{"compound": "hexagonal VNb3N4", "space_group": "#187", "method": "r2SCAN meta-GGA", "formation energy from the elements [eV atom⁻¹]": -1.26}
{"compound": "AlH3", "space_group": "R-3c", "system": "at 5 GPa", "measured": "AlH3 (R-3c): bulk modulus 40 GPa (synchrotron powder XRD under pressure)", "method": "DFT (PBEsol)", "B_0 [GPa]": 62}
{"compound": "NaNCSe", "space_group": "R3m", "method": "HSE06@PBE", "calculated electronic band gap [eV]": 4.11}
{"compound": "hexagonal AlMo2N", "space_group": "#194", "method": "DFT (PBEsol)", "density [g cm⁻³]": 7.698, "mean nearest-neighbor separation [Å]": 2.297, "unit-cell parameter a [Å]": 2.831, "lattice parameter c [Å]": 14.47, "mean Mo-site bond distance (CN = 3) [Å]": 2.138}
{"compound": "trigonal AlBaGeH", "space_group": "#156", "method": "HSE06@PBE", "calculated electronic band gap [eV]": 1.18}
{"compound": "tetragonal V2LuYO8", "space_group": "#119", "method": "DFT (PBEsol)", "formation energy from the elements [eV atom⁻¹]": -3.10}
{"compound": "tetragonal Ti2MoN3", "space_group": "#139", "method": "r2SCAN meta-GGA", "cell volume per atom [Å^3/atom]": 9.7}
{"compound": "indium nitride (InN)", "measured": "InN (F-43m): highest zone-centre phonon 457 cm⁻¹ (film, Raman scattering)", "method": "PET-OMAD-S (machine-learned potential)", "remark": "without LO-TO splitting", "maximum zone-center phonon frequency (no LO-TO splitting) [cm-1]": 554}
{"compound": "3C-silicon carbide", "system": "(001)-plane biaxial strain: -3.6%, cell clamped out of plane", "method": "DFT (PBEsol)", "mean nearest-neighbor separation [Å]": 1.841, "shortest C nearest-neighbour distance [Å]": 1.841, "largest C–ligand distance in the first coordination shell [Å]": 1.841}
{"compound": "CsCl-type MgPd", "space_group": "Pm-3m", "system": "-1% biaxial strain in the (001) plane", "method": "r2SCAN meta-GGA", "electronic density of states near the Fermi level (within about 0.2 eV) [states/eV per atom]": 0.389, "directionally averaged bare plasma frequency [eV]": 7.502, "basal-plane Drude plasma energy ħω_p [eV]": 7.210, "c-axis Drude plasma frequency [eV]": 8.056, "direction-averaged ρλ [10⁻¹⁶ Ω m²]": 8.546, "in-plane ρλ product [10⁻¹⁶ Ω m²]": 8.623}
{"compound": "c-boron nitride", "system": "[110] axis strained uniaxially by -3%", "measured": "BN (F-43m): Poisson's ratio 0.12 (single crystal, dense-aggregate value from single-crystal elastic constants); unstrained BN (cubic, F-43m): shear modulus 409 GPa, Young's modulus 850 GPa (ceramic, 298 K)", "method": "DFT (PBEsol)", "Voigt–Reuss–Hill shear modulus [GPa]": 403.5, "aggregate Young's modulus Y (VRH) [GPa]": 916.4, "strain energy per atom [meV/atom]": 15.99, "σ_uniaxial (tensile > 0) [GPa]": -29.68, "ν (Hill average)": 0.136}
{"compound": "hexagonal yttrium diboride (YB2)", "space_group": "#191", "system": "lattice parameters set to ScB2 values", "method": "DFT (PBE)", "softest optical mode frequency at q = 0 (negative if unstable) [cm-1]": 456.1}
{"compound": "rhombohedral sodium indate (NaInO2)", "space_group": "#166", "system": "+1% [0001] uniaxial strain, lateral dimensions fixed", "measured": "unstrained NaInO2 (R-3m): band gap 3.9 eV (powder)", "method": "PBE0@PBE", "calculated electronic band gap [eV]": 4.14}
{"compound": "fluorite cadmium fluoride", "space_group": "#225", "measured": "a = 5.39 Å (cF12), density 6.382 g/cm³ (293 K, given as specific gravity)", "method": "r2SCAN meta-GGA", "unit-cell parameter a [Å]": 5.404, "density [g cm⁻³]": 6.332, "mean nearest-neighbor separation [Å]": 2.340, "shortest F nearest-neighbour distance [Å]": 2.340, "largest F–ligand distance in the first coordination shell [Å]": 2.340}
{"compound": "W2RuAl5", "space_group": "P4/mmm", "method": "PET-MAD-S 1.6 (machine-learned potential)", "cell volume per atom [Å^3/atom]": 14.8}
{"compound": "palladium (Pd)", "system": "pressure: 2 GPa", "measured": "Pd (fcc, Fm-3m) at ambient pressure: bulk modulus 180.8 GPa", "method": "PET-OMAD-S (machine-learned potential)", "B_0 [GPa]": 215}
{"compound": "L12 PdCu3", "space_group": "#221", "measured": "volume 12.56 Å³/atom (diffraction)", "method": "MEAM (force field)", "cell volume per atom [Å^3/atom]": 12.0}
{"compound": "zinc blende cadmium sulfide", "measured": "band gap 2.4 eV (sphalerite)", "method": "GW (G0W0 from PBE)", "calculated minimum vertical band gap [eV]": 1.928}
{"compound": "trigonal Al2InN3", "space_group": "#156", "method": "DFT (PBEsol)", "formation energy from the elements [eV atom⁻¹]": -0.91}
{"compound": "hexagonal Zn5Ca", "space_group": "#191", "method": "DFT (PBEsol)", "remark": "without LO-TO splitting", "maximum zone-center phonon frequency (no LO-TO splitting) [cm-1]": 240}
{"compound": "rhombohedral diyttrium carbide (Y2C)", "space_group": "#166", "system": "[0001] axis strained uniaxially by -3%", "method": "PET-OMat-S (machine-learned potential)", "softest optical mode frequency at q = 0 (negative if unstable) [cm-1]": 131.7}
{"compound": "NiAs-type scandium monotelluride", "space_group": "#194", "system": "[0001] axis strained uniaxially by +1.2%", "method": "DFT (PBE)", "cell volume per atom [Å^3/atom]": 25.8}
{"compound": "ε-titanium hydride", "system": "pressure: 7.5 GPa", "method": "r2SCAN meta-GGA", "in-plane ρλ product [10⁻¹⁶ Ω m²]": 16.45, "out-of-plane (c-axis) ρλ product [10⁻¹⁶ Ω m²]": 14.66}
{"compound": "aluminum arsenide (AlAs)", "system": "lattice parameters set to AlP values", "measured": "unstrained AlAs (F-43m): band gap 2.15 eV (300 K)", "method": "HSE06@PBE", "calculated electronic band gap [eV]": 1.91}
{"compound": "rhombohedral antimony", "measured": "volume 29.99 Å³/atom (78 K, diffraction)", "method": "DFT-LDA", "cell volume per atom [Å^3/atom]": 29.8}
{"compound": "hexagonal ordered Si0.5Sn0.5", "space_group": "#187", "system": "(0001) plane strained biaxially by +2.25%", "method": "GFN1-xTB (tight binding)", "strain energy per atom [meV/atom]": 9.803, "half-trace of the in-plane stress tensor (compression negative) [GPa]": 2.435}
{"compound": "rhombohedral sodium azide", "measured": "a = 3.637, c = 15.209 Å (CsCl2I type), density 1.846 g/cm³ (F5_1, trigonal)", "method": "r2SCAN meta-GGA", "unit-cell parameter a [Å]": 3.589, "lattice parameter c [Å]": 15.26, "density [g cm⁻³]": 1.902, "mean nearest-neighbor separation [Å]": 1.505}
{"compound": "tetragonal beryllium molybdate (BeMoO4)", "space_group": "#82", "method": "optB86b-vdW", "remark": "doubtful", "hole effective mass (harmonic mean over directions) [m0]": 2.426}
{"compound": "half-Heusler LuPdSb", "space_group": "F-43m", "method": "DFT (PBEsol)", "formation energy from the elements [eV atom⁻¹]": -1.08}
{"compound": "trigonal Al3CuCo", "space_group": "#156", "method": "DFT (PBEsol)", "cell volume per atom [Å^3/atom]": 13.8}
{"compound": "D022 vanadium trialuminide", "system": "(001) plane strained biaxially by +1%", "method": "r2SCAN meta-GGA", "out-of-plane strain ε_⊥ for the (001) orientation [%]": -0.369}
{"compound": "YPtAs", "space_group": "F-43m", "method": "DFT (PBEsol)", "B_0 [GPa]": 114}